Calculated properties

| Compound | Symmetry | System | Theory | Remark | Result | measured |
|---|---|---|---|---|---|---|
| SnPbS₂ | P4/mmm | (110)-oriented surface, film thickness 14.6 Å | PBE | - | CBM depth below vacuum 3.5 eV | - |
| ordered Ta₀.₈Nb₀.₂C | R-3m | neutral C vacancy (V_{C}) (site 3 of 3), 40-atom cell, μ_i = μ_i(pure element) | PET-OMAD-S (machine-learned potential) | - | E_form 0.5 eV | - |
| CsPbBrCl2 | P4/mmm | - | LDA | - | density 4.596 g/cm^3; average nearest-neighbour interatomic distance 3.021 Å; a-axis lattice constant 5.528 Å; unit-cell edge length c 5.803 Å; Br–neighbour distance averaged over the 2 closest atoms 2.902 Å; Cl–neighbour distance averaged over the 2 closest atoms 2.764 Å | - |
| PtAu | P-6m2 | (11-20)-oriented surface, film thickness 9.7 Å | PBEsol | doubtful | N(E) within ~0.2 eV of E_F 0.664 states/eV per atom | - |
| MgCdZnO₃ | P3m1 | (11-20)-oriented surface, film thickness 6.3 Å | PBE | - | IP 5.2 eV | - |
| YBiTe₃ | R3m | two-dimensional crystal, 2 ML | PBE+D3(BJ) | doubtful | CBM depth below vacuum 5.8 eV | - |
| stishovite (silica) | - | (100)-oriented surface, film thickness 10.6 Å | PBEsol | - | IP 8.6 eV | SiO2 (amorphous): ionisation energy = 9.4 eV |
| LaPd2Sb2 | P4/nmm | (100) surface, 7.0 Å film | r2SCAN | - | work function 4.1 eV | - |
| MgIn2TiN4 | P-6m2 | (11-20) surface, 8.8 Å film | PBE | - | calculated band gap E_g 0.4 eV | - |
| HfSSe | - | two-dimensional crystal | HSE06 | - | IP 6.4 eV | - |
| Ga₃P₂As | Imm2 | (010)-oriented surface, film thickness 5.9 Å | HSE06@PBE | - | calculated lowest direct band-gap energy E_dir 1.664 eV | - |
| NaBiS2 | R-3m | (11-20) surface, 8.1 Å film | r2SCAN | - | calculated lowest direct band-gap energy E_dir 2.344 eV | NaBiS2 (alloy, Fm-3m): band gap = 1.4 eV (nanostructure, optical absorption) |